Calculated properties

Within DFT-HSE06, triclinic LaFeN3 (P-1) is found to have an ε∞ of 16.9, a refractive index of 4.11, a birefringence δ of 2.596, a normal-incidence reflectivity from ε∞ of 0.370 and an optical polarizability of 13.3 Å³ per formula unit.
Mg3Al2N4 (C2/c) was studied in DFT-r2SCAN, where its ε∞ equals 4.47, its ionic dielectric constant equals 10.7, its refractive index equals 2.11, its birefringence δ equals 0.059, its normal-incidence reflectivity from ε∞ equals 0.128 and its optical polarizability equals 12.4 Å³ per formula unit.
Within DFT-HSE06, Ag3In(AsO4)2 (C2/m) is found to have an ε∞ of 3.75, a refractive index of 1.94, a birefringence δ of 0.044, a normal-incidence reflectivity from ε∞ of 0.102 and an optical polarizability of 21.5 Å³ per formula unit.
Within DFT-r2SCAN, monoclinic BaMgSiS4 (P21/m) is found to have an ε∞ of 4.56, an ionic dielectric constant of 9.84, a refractive index of 2.14, a birefringence δ of 0.057, a normal-incidence reflectivity from ε∞ of 0.131 and an optical polarizability of 21.6 Å³ per formula unit.
Within r2SCAN and r2SCAN+rVV10, half-Heusler LiMgBi is found to have an ε∞ of 9.75, an ionic dielectric constant of 4.54, a refractive index of 3.12, a birefringence δ of 0.000, a normal-incidence reflectivity from ε∞ of 0.265 and an optical polarizability of 13.7 Å³ per formula unit.
orthorhombic MnCrVO4 (Imma) was studied in DFT-HSE06, where its ε∞ equals 4.51, its refractive index equals 2.12, its birefringence δ equals 0.063, its normal-incidence reflectivity from ε∞ equals 0.129 and its optical polarizability equals 9.86 Å³ per formula unit.
tetragonal K2PbP4O12 (I-4) was studied in DFT-HSE06, where its ε∞ equals 2.55, its refractive index equals 1.60, its birefringence δ equals 0.004, its normal-incidence reflectivity from ε∞ equals 0.053 and its optical polarizability equals 23.0 Å³ per formula unit.
In2VTe4 (P-3m1) was studied in r2SCAN+rVV10 and PBEsol+U, where its ε∞ equals 9.91, its ionic dielectric constant equals 2.18, its refractive index equals 3.15, its birefringence δ equals 0.079, its normal-incidence reflectivity from ε∞ equals 0.268 and its optical polarizability equals 41.2 Å³ per formula unit.
zircon-type PrCrO4 was studied in DFT-HSE06, where its ε∞ equals 3.91, its refractive index equals 1.98, its birefringence δ equals 0.186, its normal-incidence reflectivity from ε∞ equals 0.108 and its optical polarizability equals 10.3 Å³ per formula unit.
triclinic Rb2U3O8(TeO3)2 (P-1) was studied in DFT-r2SCAN, where its ε∞ equals 3.63, its ionic dielectric constant equals 11.5, its refractive index equals 1.91, its birefringence δ equals 0.346, its normal-incidence reflectivity from ε∞ equals 0.097 and its optical polarizability equals 42.5 Å³ per formula unit.
NbOF3 (Cmcm) was studied in r2SCAN and r2SCAN+rVV10, where its ε∞ equals 3.42, its ionic dielectric constant equals 57.9, its refractive index equals 1.85, its birefringence δ equals 0.356, its normal-incidence reflectivity from ε∞ equals 0.089 and its optical polarizability equals 6.82 Å³ per formula unit.
Within DFT-HSE06, rhombohedral Ba2BiSbO6 is found to have an ε∞ of 4.65, a refractive index of 2.16, a birefringence δ of 0.027, a normal-incidence reflectivity from ε∞ of 0.134 and an optical polarizability of 20.6 Å³ per formula unit.
hexagonal K5CuAs2 (P63/mmc) was studied in DFT-HSE06, where its ε∞ equals 5.24, its refractive index equals 2.29, its birefringence δ equals 0.350, its normal-incidence reflectivity from ε∞ equals 0.154 and its optical polarizability equals 36.5 Å³ per formula unit.
tetragonal LuCrO4 (I4122) was studied in r2SCAN+U and HSE06, where its ε∞ equals 4.21, its ionic dielectric constant equals 11.0, its refractive index equals 2.05, its birefringence δ equals 0.225, its normal-incidence reflectivity from ε∞ equals 0.119 and its optical polarizability equals 9.34 Å³ per formula unit.
Experiment gives Tl2SiF6 (Fm-3m) a refractive index of 1.546 (powder, at 589 nm, grain immersion in white light). cubic Tl2SiF6 (Fm-3m) was studied in DFT-HSE06, where its ε∞ equals 2.47, its refractive index equals 1.57, its birefringence δ equals 0.000, its normal-incidence reflectivity from ε∞ equals 0.049 and its optical polarizability equals 11.8 Å³ per formula unit.
Within DFT-r2SCAN, CuInHfSe2S (Cmcm) is found to have an ε∞ of 12.0, an ionic dielectric constant of 41.0, a refractive index of 3.46, a birefringence δ of 0.284, a normal-incidence reflectivity from ε∞ of 0.304 and an optical polarizability of 25.1 Å³ per formula unit.
Within DFT-r2SCAN, monoclinic RbLiMoO4 (Cc) is found to have an ε∞ of 2.53, an ionic dielectric constant of 2.80, a refractive index of 1.59, a birefringence δ of 0.006, a normal-incidence reflectivity from ε∞ of 0.052 and an optical polarizability of 10.4 Å³ per formula unit.
orthorhombic SrInAlS4 (Cmcm) was studied in DFT-HSE06, where its ε∞ equals 4.34, its refractive index equals 2.08, its birefringence δ equals 0.138, its normal-incidence reflectivity from ε∞ equals 0.124 and its optical polarizability equals 22.7 Å³ per formula unit.
tetragonal Sr4SbPO (I4mm) was studied in r2SCAN and r2SCAN+rVV10, where its ε∞ equals 6.71, its ionic dielectric constant equals 13.7, its refractive index equals 2.59, its birefringence δ equals 0.065, its normal-incidence reflectivity from ε∞ equals 0.196 and its optical polarizability equals 31.2 Å³ per formula unit.
As measured, AlN (P63mc) has an electronic permittivity of 4.6 and a refractive index of 2.15 (at 413.3 nm). Within DFT-r2SCAN, rock-salt AlN is found to have an ε∞ of 4.75, an ionic dielectric constant of 13.1, a refractive index of 2.18, a birefringence δ of 0.000, a normal-incidence reflectivity from ε∞ of 0.138 and an optical polarizability of 2.18 Å³ per formula unit.
trigonal Sr3Se2S (P-3m1) was studied in r2SCAN and r2SCAN+rVV10, where its ε∞ equals 4.59, its ionic dielectric constant equals 5.61, its refractive index equals 2.14, its birefringence δ equals 0.002, its normal-incidence reflectivity from ε∞ equals 0.132 and its optical polarizability equals 22.9 Å³ per formula unit.
Experiment gives NaBe4SbO7 (P63mc) a refractive index of 1.772 (at 589 nm, in the basal plane). Within DFT-r2SCAN, NaBe4SbO7 (P63mc) is found to have an ε∞ of 3.12, an ionic dielectric constant of 6.66, a refractive index of 1.77, a birefringence δ of 0.002, a normal-incidence reflectivity from ε∞ of 0.077 and an optical polarizability of 11.2 Å³ per formula unit.
Within r2SCAN+rVV10 and HSE06, monoclinic CuN4H12I4 (C2/m) is found to have an ε∞ of 4.43, a refractive index of 2.10, a birefringence δ of 0.985, a normal-incidence reflectivity from ε∞ of 0.126, an optical polarizability of 39.9 Å³ per formula unit and a highest polar LO phonon frequency of 3483 cm-1.
Within DFT-r2SCAN, trigonal AgZnAlF6 (P-31c) is found to have an ε∞ of 2.22, an ionic dielectric constant of 3.71, a refractive index of 1.49, a birefringence δ of 0.019, a normal-incidence reflectivity from ε∞ of 0.039 and an optical polarizability of 8.14 Å³ per formula unit.